{"compound": "Be6I13K(10-11) surface", "space_group": "No. 148", "method": "r2SCAN+rVV10", "surface energy [J/m2]": 0.24}
{"compound": "C6H8O2N2S", "space_group": "P-1", "system": "P on S's site", "method": "the study of a defect (r2SCAN+rVV10, along one configuration coordinate)", "defect's Huang-Rhys factor": 1.9, "room-temperature width of the acceptor's emission band [eV]": 0.51}
{"compound": "Ruddlesden-Popper Fe2O7Sr3", "method": "r2SCAN+U", "remark": "the magnetic order is undecided", "largest atomic moment [μB]": 3.48, "magnetisation [T]": 0.62, "size of the spin polarisation at Fermi level [%]": 100, "lead of parallel spins over the best other order [meV per magnetic atom]": 1.5, "observed": "ordered moment 3.58 μB (for Fe, give or take 0.11, the in-plane moment of an elliptical helix, smaller along c, at 10 K, by neutron diffraction, on a single crystal)"}
{"compound": "double perovskite BYNO", "method": "a learned potential, on slabs that it relaxed and DFT didn't", "mean surface energy of the equilibrium shape, from slabs that a learned potential relaxed and DFT didn't [J/m²]": 1.34, "share of the equilibrium shape on its main form of face, from slabs that a learned potential relaxed and DFT didn't [%]": 60, "flatness of the equilibrium shape, from slabs that a learned potential relaxed and DFT didn't": 1, "elongation of the equilibrium shape, from slabs that a learned potential relaxed and DFT didn't": 1, "sphericity of the equilibrium shape, from slabs that a learned potential relaxed and DFT didn't": 0.93}